{"compound": "strontium carbide-I", "system": "uniaxially strained by -3% along [110]", "method": "r²SCAN", "lowest optical phonon at the zone centre (negative if imaginary) [cm⁻¹]": 183.6}
{"compound": "bismuth oxyselenide", "space_group": "I4/mmm, No. 139", "method": "PBEsol+D3(BJ)", "lowest optical phonon at the zone centre (negative if imaginary) [cm⁻¹]": 77.47}
{"compound": "PbSi5C6", "space_group": "P3m1, No. 156", "method": "PET-OMat-S (machine-learned potential)", "shear modulus (Hill average) [GPa]": 134.3, "Young's modulus (Hill average) [GPa]": 319.9, "elastic constant C11 [GPa]": 368.3, "elastic constant C12 [GPa]": 77.43, "elastic constant C13 [GPa]": 57.83, "elastic constant C33 [GPa]": 433.5}
{"compound": "Ba2PbSn3O9", "space_group": "P4/mmm, No. 123", "method": "GGA-PBEsol", "mean electron effective mass [m_e]": 0.21}
{"compound": "LaIn3", "space_group": "Pm-3m, No. 221", "experiment": "Debye temperature 170 K (AuCu3 type, calorimetric, fit to heat capacity over 7-300 K)", "method": "r²SCAN+D3(BJ)", "elastic constant C44 [GPa]": 34.71, "Poisson's ratio (Hill average)": 0.263, "longitudinal speed of sound in a polycrystal [km/s]": 3.675, "transverse speed of sound in a polycrystal [km/s]": 2.085, "elastic Debye temperature [K]": 231.4}
{"compound": "CrVAs2Cl2", "space_group": "P-6m2, No. 187", "system": "uniaxial [11-20] strain of +1%, laterally clamped", "method": "LDA", "remark": "doubtful", "net magnetic moment [μB/atom]": 0.07}
{"compound": "La4AgAuCu2Se8", "space_group": "P2, No. 3", "system": "uniaxially strained by -1.5% along [010]", "method": "GGA-PBEsol", "lattice constant a [Å]": 7.594, "lattice constant b [Å]": 6.338, "lattice constant c [Å]": 7.750, "density [g/cm³]": 7.209, "mean distance to the nearest neighbour [Å]": 2.592, "shortest distance from Cu to its first shell of neighbours [Å]": 2.395}
{"compound": "gallium phosphide", "space_group": "R-3m, No. 166", "system": "-1.6% biaxial strain parallel to (10-10)", "experiment": "unstrained GaP (F-43m): volume 20.24 Å³/atom (diffraction)", "method": "GGA-PBE", "volume [Å³/atom]": 20.5}
{"compound": "Y2TaNbO8", "space_group": "C222, No. 21", "system": "under an applied pressure of 1.5 GPa", "method": "GGA-PBE", "longest distance from O to its first shell of neighbours [Å]": 2.157, "change in volume [%]": -0.949}
{"compound": "Ag2PdPbO4", "space_group": "I-4m2, No. 119", "method": "GGA-PBEsol", "lattice constant a [Å]": 4.509, "density [g/cm³]": 9.182, "mean distance to the nearest neighbour [Å]": 2.176}
{"compound": "WSSe", "system": "isolated sheet, in the PtSSe lattice", "method": "GGA-PBE", "remark": "doubtful", "density of states within about 0.2 eV of the Fermi level [states/eV per atom]": 0.452}
{"compound": "Nb2Ta2CN3", "space_group": "Cmmm, No. 65", "method": "PET-MAD-S 1.6 (machine-learned potential)", "formation energy [eV/atom]": -1.07}
{"compound": "LaPt5", "space_group": "P6/mmm", "system": "+1.6% uniaxial strain along [1-100], other dimensions held", "method": "r²SCAN", "mean distance to the nearest neighbour [Å]": 2.781, "shortest distance from Pt to its first shell of neighbours [Å]": 2.708, "longest distance from Pt to its first shell of neighbours [Å]": 2.743}
{"compound": "InGaPAs", "space_group": "P3m1, No. 156", "system": "uniaxially strained by +1.5% along [0001]", "method": "GGA-PBEsol", "lowest optical phonon at the zone centre (negative if imaginary) [cm⁻¹]": 53.68}
{"compound": "MoCrB8", "space_group": "C2/m, No. 12", "system": "under an applied pressure of 3 GPa", "method": "GGA-PBEsol", "density of states within about 0.2 eV of the Fermi level [states/eV per atom]": 0.100}
{"compound": "Ba4TlCdSn2", "space_group": "R-3m, No. 166", "method": "LDA", "volume [Å³/atom]": 34.9}
{"compound": "Sr2TiFeO6", "space_group": "Fm-3m, No. 225", "system": "uniaxially strained by -1.5% along [110]", "method": "GGA-PBEsol", "remark": "doubtful", "volume [Å³/atom]": 11.0}
{"compound": "Ca3GeS", "space_group": "Imma, No. 74", "method": "HSE06", "calculated band gap [eV]": 1.02}
{"compound": "VNbC2", "space_group": "P4/mmm, No. 123", "method": "GGA-PBE", "density of states within about 0.2 eV of the Fermi level [states/eV per atom]": 0.527, "mean Fermi velocity [10⁵ m/s]": 4.993}
{"compound": "Pb6S5Se", "space_group": "P2/m, No. 10", "method": "r²SCAN", "remark": "doubtful", "mean electron effective mass [m_e]": 0.18}
{"compound": "Hf2ZrNbO8", "space_group": "P-4m2, No. 115", "system": "uniaxially strained by +0.75% along [110]", "method": "MACE-MPA-0 (machine-learned potential)", "energy relative to the unstrained cell [meV/atom]": 0.833, "uniaxial stress, positive in tension [GPa]": 3.130}
{"compound": "zinc blende gallium antimonide", "space_group": "F-43m, No. 216", "system": "under an applied pressure of 2 GPa", "method": "r²SCAN", "enthalpy relative to the R-3m structure [meV/atom]": -494.1}
{"compound": "CsCl-type ruthenium monosilicide", "system": "-1% biaxial strain parallel to (001)", "method": "optB88-vdW", "density of states within about 0.2 eV of the Fermi level [states/eV per atom]": 0.138, "energy relative to the unstrained cell [meV/atom]": 4.483, "mean in-plane stress, positive in tension [GPa]": -5.553}
{"compound": "BaSrRu2O6", "space_group": "Imm2, No. 44", "system": "+2% biaxial strain parallel to (001)", "method": "LDA", "remark": "doubtful", "net magnetic moment [μB/atom]": 0.26}